DFT results

MS-PBEl run on tetragonal V2MoAl intermetallic (P42/mmc, #131), under uniaxial strain of -0.5% in the [110] direction finished: density of states within about 0.2 eV of the Fermi level = 1.348 states/eV per atom
DFT-r2SCAN run on hexagonal cobalt boride (CoB) (P-6m2, #187), cell parameters taken from RuB finished: density of states within about 0.2 eV of the Fermi level = 0.491 states/eV per atom, mean Fermi velocity = 4.618 10⁵ m/s, spin polarisation near the Fermi level = -18.87 %, largest spin moment on one atom = 1.198 μB
DFT-PBEsol run on rhombohedral MnFe2Al4 intermetallic (R-3m, #166) (remark: not the ground state) finished: density of states within about 0.2 eV of the Fermi level = 0.458 states/eV per atom, spin polarisation near the Fermi level = -10.65 %, largest spin moment on one atom = 2.795 μB, magnetocrystalline anisotropy (positive for an easy axis) = 0.045 meV/atom, magnetocrystalline anisotropy per volume (positive for an easy axis) = 0.547 MJ/m³, orbital moment of the most magnetic element = 0.021 μB
DFT-HSE06 run on tetragonal ScRh intermetallic (P4/mmm, #123) finished: formation energy = -1.27 eV/atom; vs experimental value: ScRh (phase not stated): formation enthalpy = -189 kJ/mol (298 K, high temperature calorimetry)
PET-OMat-S (machine-learned potential) run on hexagonal Mg2NiAl intermetallic (P63/mmc, #194), under uniaxial strain of +1.5% in the [1-100] direction finished: energy relative to the unstrained cell = 1.148 meV/atom, uniaxial stress, positive in tension = 1.429 GPa
LMBJ run on Al8N2AsP3Sb2 (C2) (remark: doubtful) finished: mean electron effective mass = 0.28 m_e
MACE-MPA-0 (machine-learned potential) run on hexagonal Zr2NiSbP (P63/mmc, #194) finished: volume = 18.4 Å³/atom
GFN1-xTB (tight binding) run on rhombohedral Ga5N4P (R3m, #160) finished: volume = 15.0 Å³/atom
optB88-vdW run on SrVF6 (R-3m), no spin (remark: doubtful: it includes the strain energy of another functional's geometry) finished: energy relative to the ferromagnetic start = 324.1 meV per V atom
GW (G0W0 from HSE06) run on orthorhombic ScSF (Pmmn, #59) finished: calculated band gap = 3.96 eV
DFT-r2SCAN run on PbMn2F6 (P-31m), no spin (remark: doubtful) finished: lattice constant c = 5.763 Å
rVV10 run on CB4Cl6O (R3m) (remark: doubtful) finished: hole mass (harmonic mean over directions) = 5.542 m_e
WC run on fluorite-type CoSi2 (Fm-3m) finished: bulk modulus = 193 GPa; vs experimental value: CoSi2 (Fm-3m): bulk modulus = 158 GPa (298 K, 660 Å film on Si(100), from fitted C11 and C12, Brillouin scattering)
DFT-r2SCAN run on monoclinic lead cadmium selenide (Pb5CdSe6) (C2/m, #12) (remark: doubtful) finished: mean electron effective mass = 0.20 m_e
DFT-r2SCAN run on tetragonal hafnium tin oxide (HfSnO4) (I-4m2, #119) finished: calculated band gap = 3.86 eV
MACE-MPA-0 (machine-learned potential) run on monoclinic chromium vanadium niobium nitride (CrV2NbN4) (C2/m, #12) finished: shear modulus (Hill average) = 77.55 GPa, Young's modulus (Hill average) = 200.4 GPa, Poisson's ratio (Hill average) = 0.292, longitudinal speed of sound in a polycrystal = 6.228 km/s, transverse speed of sound in a polycrystal = 3.374 km/s, elastic Debye temperature = 534.5 K
DFT-PBEsol run on Mg2Sc3MnS8 (R-3m), at 2 GPa finished: lattice constant a = 7.370 Å, lattice constant c = 17.86 Å, density = 2.934 g/cm³, mean distance to the nearest neighbour = 2.430 Å, shortest distance from Sc to its first shell of neighbours = 2.525 Å, longest distance from Sc to its first shell of neighbours = 2.545 Å
HSE06+D3(BJ) run on triclinic C18H10Cl2O2S2 (P-1, #2), under uniaxial strain of -1.2% in the [100] direction finished: calculated band gap = 2.02 eV; vs experimental value: unstrained C18H10Cl2O2S2 (P-1): optical gap = 2.08 eV (295 K, optical spectroscopy)
BEEF-vdW run on TaSn2PtTe8 (P3m1) (remark: doubtful: it includes the strain energy of another functional's geometry) finished: formation energy = -0.15 eV/atom
PBEsol+DMFT run on trigonal barium scandium rhodium oxide (BaScRhO6) (P-31c, #163) finished: largest lasting moment of a d shell in the paramagnet = 0.630 μB, largest instantaneous moment of a d shell = 1.663 μB
PBEsol+SOC run on Ca2Au3P (R-3m), on the lattice of Ca2Rh3P finished: density of states within about 0.2 eV of the Fermi level = 0.350 states/eV per atom
SG4 run on LiCaLuF6 (P3) finished: calculated band gap = 7.70 eV
TASK run on tetragonal Fe3SnCd2 intermetallic (P4/mmm, #123) finished: calculated band gap = 0.00 eV
DFT-r2SCAN run on tetragonal Ag4CoAl5 intermetallic (P4/mmm, #123) finished: net magnetic moment = 0.09 μB/atom
DFT-PBEsol run on tetragonal Rh2CoNiAl4 intermetallic (P4/mmm, #123) finished: reflectance at 589 nm = 47.48 %, refractive index at 589 nm = 2.658, extinction coefficient at 589 nm = 2.619, refractive index at 193 nm = 2.209, extinction coefficient at 193 nm = 1.958
DFT-r2SCAN run on tetragonal cadmium lead selenide (CdPb4Se5) (I4/mmm, #139) finished: mean electron effective mass = 0.21 m_e
vdW-DF3-opt1 run on rhombohedral cesium sodium antimonide (CsNa2Sb) (R3m, #160) (remark: doubtful: it includes the strain energy of another functional's geometry) finished: formation energy = -0.43 eV/atom
SCAN+rVV10 run on trigonal Nb3Si5C8 (P3m1, #156), under uniaxial strain of +2.4% in the [1-100] direction finished: calculated band gap = 0.00 eV
PET-MAD-S 1.6+D3(BJ) (machine-learned potential) run on C28H12F4N4O2S2 (P-1), at 3 GPa finished: volume = 9.7 Å³/atom; vs experimental value: C28H12F4N4O2S2 (P-1) at ambient pressure: volume = 11.58 Å³/atom (298 K, diffraction)
DFT-HSE06 run on monoclinic HfZr7B4N4 (Cm, #8) finished: density of states within about 0.4 eV of the Fermi level = 0.234 states/eV per atom
PBEsol+DMFT run on tetragonal Ru2NiAl3 intermetallic (P4/mmm, #123) finished: largest lasting moment of a d shell in the paramagnet = 0.095 μB, largest instantaneous moment of a d shell = 1.369 μB, mass enhancement of the quasiparticles = 1.170
DFT (LDA) run on tetragonal Sc3CoCu2 intermetallic (P4/mmm, #123) finished: net magnetic moment = 0.01 μB/atom